Computed values

| crystal | symmetry | case | functional | remark | result | experimental value |
|---|---|---|---|---|---|---|
| MgYPt$_2$ | Fm$\bar{3}$m | neutral yttrium vacancy, periodic cell with 32 atoms | DFT (r2SCAN) | - | density of states within about 0.4 eV of the Fermi level 0.376 states/eV per atom | - |
| YCu$_3$Ga$_2$ | P6$_3$/mmc | germanium at the gallium position, 1/12 substitution | DFT (LDA) | - | density of states within about 0.4 eV of the Fermi level 0.424 states/eV per atom | - |
| Y2NiF8 | C2/m | - | DFT (PBEsol) | - | bulk modulus 95 GPa | - |
| LaAu$_2$ZnAl$_2$ | C2/m | - | HISS | - | density of states within about 0.4 eV of the Fermi level 0.375 states/eV per atom | - |
| NbWAl$_6$ | C2/m | - | PET-OMat-S (machine-learned potential) | - | lowest optical phonon at the zone centre (negative if imaginary) 116.1 cm⁻¹ | - |
| KAgRuCl6 | P312 | - | DFT (PBEsol) | - | calculated widest gap near the Fermi level 1.488 eV; calculated gap between filled and empty levels 0.063 eV | - |
| WMo$_2$S$_5$Te | P3m1 | arsenic at the tellurium position, 1/7 substitution | SevenNet-0 (machine-learned potential) | doubtful: it includes the strain energy of another functional's geometry | substitution energy -0.36 eV | - |
| Y$_2$Ni$_2$Te | P$\bar{6}$m2 | (11$\bar{2}$0) face, 6.0-Å-thick slab | HSE03 | - | calculated band gap 0.00 eV | - |
| Y$_3$Si$_4$ | Cmcm | neutral interstitial yttrium, periodic cell with 28 atoms | DFT (PBEsol) | - | density of states within about 0.4 eV of the Fermi level 0.424 states/eV per atom | - |
| Sc3Ag4Ge2 | P31m | neutral Ge vacancy, 27-atom cell, from the pure elements | hybrid DFT (HSE06) | doubtful: it includes the strain energy of another functional's geometry | formation energy 2.35 eV | - |
| In3AlPAs3 | Pm | Cd substituting for Al, 1 in 4 | DFT (LDA) | doubtful: it includes the strain energy of another functional's geometry | substitution energy 1.31 eV | - |
| Nb$_3$Se$_4$ | P6$_3$/m | rhodium at the niobium position, 1/12 substitution | r²SCAN+SOC | - | density of states within about 0.4 eV of the Fermi level 0.403 states/eV per atom | - |
| HfS2 | R-3m | sheet, 3 layers | r²SCAN+rVV10 | - | ionization potential 6.68 eV | - |
| Co$_2$PdNi$_2$ | I4/mmm | (110) face, 7.2-Å-thick slab | hybrid DFT (HSE06) | doubtful: the cells may be in different spin or electronic states, so their differences needn't come from the stated change | magnetic moment 1.20 μB/atom | - |
| YMnGeO$_5$ | P$\bar{1}$ | neutral yttrium vacancy, periodic cell with 32 atoms | DD-RSH-CAM | doubtful | calculated widest gap near the Fermi level 2.292 eV | - |
| InAlS3 | Cmc21 | - | r²SCAN+D3(BJ) | - | bulk modulus 40 GPa | - |
| CaScGa | P4/nmm | neutral nitrogen interstitial, pure-element reservoirs, 24-atom supercell | DFT (PBEsol) | - | formation energy -1.56 eV | - |
| PdPt2NiS8 | C2/m | - | HSE06+D3 | - | calculated band gap 0.73 eV | - |
| ZnWO$_4$ (zinc tungsten oxide) | - | (001)-oriented film, ~8 Å slab cut parallel to the {101} planes of the tetragonal parent structure | hybrid DFT (HSE06) | - | electron affinity 4.71 eV | - |
| ordered Ba$_{0.5}$Sr$_{0.5}$O$_2$ | Pmmm | - | DFT (r2SCAN) | doubtful: two programs disagree under PBEsol | energy of mixing from SrO2 and BaO2 in the Immm structure 33.75 meV/atom | - |
| BaSr$_3$Ir$_2$O$_8$ | Amm2 | - | DFT (r2SCAN) | - | mean distance from Sr to its 9 nearest neighbours 2.715 Å | - |
| Cs$_3$RbMg$_4$P$_4$ | I4mm | - | DFT (r2SCAN) | - | calculated band gap 1.81 eV | - |
| TiPt$_8$ | I4/mmm | germanium at the platinum position (next to 11 Pt and 1 Ti), dopant: Ge, 6.25% | hybrid DFT (HSE06) | - | density of states within about 0.4 eV of the Fermi level 0.527 states/eV per atom | - |
| NaPt$_3$O$_4$ | Pm$\bar{3}$n | - | DFT (PBEsol) | - | density of states within about 0.4 eV of the Fermi level 0.250 states/eV per atom | - |
| KCaBrI$_2$ | P2$_1$/m | (100) face, 17.5-Å-thick slab | DFT (PBEsol) | - | surface energy 0.17 J/m2 | - |
| BaMnFeAs$_2$ | I$\bar{4}$m2 | - | PET-OMat-S (machine-learned potential) | doubtful: it relaxed to a cell whose proportions differ from the given one's by over 8% | lowest optical phonon at the zone centre (negative if imaginary) 89.61 cm⁻¹ | - |
| Cd$_2$HgTe$_3$ | C2 | vanadium at the cadmium position, dopant: V, 5.56% | hybrid DFT (HSE06) | doubtful | calculated widest gap near the Fermi level 1.249 eV; calculated gap between filled and empty levels 1.249 eV | - |
| Y$_2$H$_2$ClI$_3$ | P3m1 | neutral interstitial hydrogen, periodic cell with 32 atoms | HSE06+D3 | - | calculated widest gap near the Fermi level 2.396 eV; calculated gap between filled and empty levels 1.139 eV; net spin moment of the cell 1 μB; largest spin moment on one atom 0.207 μB | - |
| ZrPtZn2 | F-43m | (110) surface, 4.5 Å film | DFT (PBEsol) | - | work function 4.17 eV | - |
| BaSe$_3$ (barium triselenide) | Cmcm | arsenic at the selenium position (5-fold site), 1/24 substitution | hybrid DFT (HSE06) | - | calculated widest gap near the Fermi level 0.950 eV; calculated gap between filled and empty levels 0.950 eV; net spin moment of the cell 1 μB; largest spin moment on one atom 0.318 μB | undoped BaSe3 (P-421m): band gap = 1.6 eV (powder, optical absorption edge) |
| Sn$_3$Ge$_4$ | P$\bar{1}$ | silicon at the tin position (site 3 of 3), 1/12 substitution | DFT (LDA) | - | density of states within about 0.4 eV of the Fermi level 0.074 states/eV per atom | - |
| SrFeB | P4/nmm | (100) face, 3.7-Å-thick slab | DFT (r2SCAN) | - | density of states within about 0.2 eV of the Fermi level 0.650 states/eV per atom; spin polarisation near the Fermi level 9.83 % | - |